Compound; Symmetry; Method; Volume per atom [Å^3/atom]; measured
Ag2HgGeTe4; I-4; r²SCAN+rVV10; 32; -
Sc4HfN4; R-3m; DFT-r2SCAN; 13; -
CdIn2Pb3; Cmmm; DFT-r2SCAN; 28; -
SrIn2; P6_3/mmc; DFT-r2SCAN; 30; -
FeCr2O4; I4_1/amd; r²SCAN+U; 11; FeCr2O4 (Fd-3m): volume = 10.50 Å³/atom (diffraction)
Nb2GaC MAX phase; P63/mmc; DFT-r2SCAN; 14; -
NaV3O7; Pmmn; r²SCAN+U; 13; -
Fe2NiB; I-4; DFT-r2SCAN; 10; -
Zn3Ni3Sb4O16; P21/c; r²SCAN+U; 11; -
Ag2InGaTe4; I-4; HSEsol; 31; -
Gd3AlO; P4/mbm; DFT-r2SCAN; 22; -
ScAsS; P4/nmm; DFT-r2SCAN; 18; -